Calculated properties

Al₁₀WNb (P312, #149) by r2SCAN (remark: doubtful) → mean density of states in a window of roughly ±0.4 eV centred on E_F 0.266 states/eV per atom
Ti₂Zr₃HfN₆ (Cm, #8) by r2SCAN → mean density of states in a window of roughly ±0.4 eV centred on E_F 0.377 states/eV per atom
CrVAs₂ (Pmc2₁, #26), arsenic-site phosphorus (P_As) (next to 2 As, 2 Cr and 4 V), 6.25% P by r2SCAN → lattice parameter a 3.297 Å, lattice parameter b 6.145 Å, cell parameter along the c axis 5.690 Å, average distance from the dopant site to its 8 nearest neighbors 2.540 Å, ΔV/V (per-atom volumes) -0.759 %
In2GaAs3 (Imm2), (100) surface, 6.3 Å film by PBEsol → electron affinity 4.64 eV
Y2C2IBr (Cm), sheet, 1 layer by PBE+D3(BJ) → mean density of states in a window of roughly ±0.2 eV centred on E_F 0.282 states/eV per atom
Ge4TeSe3 (R3m) by PET-MAD-S 1.6 (machine-learned potential) → E_f -0.12 eV atom⁻¹
ordered Sc₀.₅In₀.₅N (P4/mmm, #123), (110) surface, 6.8 Å film by WC → E_surf 1.11 J/m2
BiSbSeTe₂ (R3m, #160), 2D form, 3 layers by PBE+D3(BJ) → average nearest-neighbour interatomic distance 3.010 Å, out-of-plane distance between the outermost atoms 26.87 Å, average interlayer spacing 9.865 Å
Pd₃Fe (Pmmm, #47), (110) surface, 6.7 Å film by MACE-MPA-0 (machine-learned potential) → E_surf 1.39 J/m2
CsRbFCl (P4mm) by HSE03 → calculated E_g^dir 5.965 eV
Ni₂CoFe₅ (Cmm2, #35), (010) surface, 5.8 Å film by PBEsol → average nearest-neighbour interatomic distance 2.395 Å, vertical distance between the film's topmost and bottommost nuclei 3.924 Å, shortest interatomic distance 2.344 Å
AlYSc₂Si₄O₁₄ (C2, #5) by r2SCAN → crystallographic density D_x 3.605 g/cm³, average nearest-neighbour interatomic distance 1.703 Å, lattice parameter a 10.12 Å, lattice parameter b 8.415 Å, cell parameter along the c axis 6.541 Å, angle between the a and c axes of the conventional cell 116.3 deg
TiZrHfSe₆ (R3, #146) by LDA (remark: doubtful) → mean density of states in a window of roughly ±0.2 eV centred on E_F 0.194 states/eV per atom
HgCdSSe (R3m, #160), (112̄0) surface, 6.4 Å film by PBE+D3 → E_surf 0.48 J/m2
Sb₄PO₄Cl (C2/m, #12) by PBE → mean interatomic distance between antimony and its 3 nearest neighbouring atoms 2.245 Å
Hg₂MgLi₄Ge (R3m, #160), (112̄0) surface, 6.8 Å film by r2SCAN+SOC → electron work function 3.79 eV
In₂AlSc₃N₆ (C2/m, #12) by vdW-DF-cx (remark: doubtful: it includes the strain energy of another functional's geometry) → E_f -1.19 eV atom⁻¹
Ni2InBi (Pmn21), (100) surface, 6.0 Å film by r2SCAN → electron work function 4.45 eV
ordered In₀.₅Ga₁.₅O₃ (R3, #146) by PBEsol → maximum zone-centre phonon frequency ω_max of the modelled cell 648.6 cm^-1, formation energy referenced to the R3̄c phases of In₂O₃ and Ga₂O₃ 21.35 meV per atom
wurtzite gallium phosphide (P6₃mc, #186), (112̄0) surface, 5.7 Å film by HSE06@PBE → calculated E_g^dir 2.240 eV; vs experiment: GaP (P63mc): band gap = 2.19 eV (nanostructure, film, 10 K, photoluminescence excitation)
boron nitride, boron-site silicon (Si_B) in a sheet, 11.1% Si by r2SCAN → out-of-plane distance between the outermost atoms 0.937 Å, average distance from the dopant site to its 3 nearest neighbors 1.698 Å, per-atom area change ΔA/A_0 2.294 %
4H hexagonal silver, (0001) surface, 16.7 Å film by MEAM (force field) → E_surf 0.83 J/m2; vs experiment: Ag (Fm-3m): mean surface energy = 1.14 J/m²
InAl3N4 (Cm), (010) surface, 4.8 Å film by PBEsol → average nearest-neighbour interatomic distance 1.864 Å, vertical distance between the film's topmost and bottommost nuclei 3.498 Å, shortest interatomic distance 1.799 Å
Sr₂CN₂Cl₂ (C2/m, #12), (010) surface, 4.2 Å film by HSE06@PBE → electron affinity 1.70 eV